According to GGA-PBE, Sn4Ag6Cd3Li3 (Cm) has a computed band gap of 0.0 eV.
At the HSE06 level, ZnMgSi2O6 (R3) shows a computed widest gap near the Fermi level of 6.655 eV and a computed gap between filled and empty levels of 6.655 eV.
At the PBE0@PBE level, a (11-20) slab of AlIn2Sb3 (P3m1) (6.8 Å film) shows an ionization potential of 5.3 eV.
According to GGA-PBE, Ga substituting for Al in InAlP2 (P-4m2) (1 in 8) has a substitution energy of 0.5 eV.
At the HSEsol level, a sheet of BiSbSe3 (R3m) (3 layers) (remark: doubtful) shows an ionization potential of 5.7 eV.
According to LDA, a (11-20) slab of PbSnSTe (R3m) (8.8 Å film) has an ionization potential of 4.7 eV.
When TlKO (C2/m) is measured, the volume is 23.41 Å³/atom (diffraction). At the GGA-PBEsol level, TlKO (C2/m) shows a volume of 23 Å³/atom.
At the GGA-PBEsol level, neutral antisite antimony on the calcium sublattice (SbCa) in Ca2K3SbO6 (Fddd) (24-atom cell) shows a mean outward shift of the defect site's first shell of neighbours of -0.043 Å and a largest shift of a host atom of 0.270 Å.
At the EAM (force field) level, a (010) slab of MoTi (Cmmm) (16.4 Å film) shows a surface energy of 1.8 J/m2.
At the vdW-DF-C09 level, InAlO3 (R32) shows a computed widest gap near the Fermi level of 2.247 eV and a computed gap between filled and empty levels of 2.247 eV.
According to HSEsol, an iron-for-tin substitution (FeSn) in SnSeO4 (Pnma) (1 in 4) (remark: doubtful) has a computed widest gap near the Fermi level of 2.814 eV.
According to HSE06, GaCrS2Br2 (Pmm2) has a magnetic moment of 0.5 μB/atom.
According to WC, Al substituting for Ga in D019 Ti3Ga (P63/mmc) (1 in 6) (remark: doubtful: it includes the strain energy of another functional's geometry) has a substitution energy of 0.2 eV.
According to GGA-PBEsol, GaIn3PSbAs2 (Pm) has a density of 5.401 g/cm³, a mean distance to the nearest neighbour of 2.535 Å, a lattice constant a of 6.042 Å, a lattice constant b of 4.258 Å, a lattice constant c of 8.567 Å and a β of the conventional cell of 90.14 °.
According to PBE+D3(BJ), a phosphorus-for-sulfur substitution (PS) (site 4 of 4) in NbMo3S8 (P-6m2) (12.5% P) (remark: doubtful) has a density of states within about 0.4 eV of the Fermi level of 0.394 states/eV per atom.
According to r²SCAN+D4, a neutral vacant zinc site (VZn) in ZnBaAsF (P4/nmm) (32-atom cell) (remark: doubtful: the moment doesn't fit the electron count, so bands are partly filled on this k-mesh) has a net spin moment of the cell of 0.667 μB and a largest spin moment on one atom of 0.083 μB.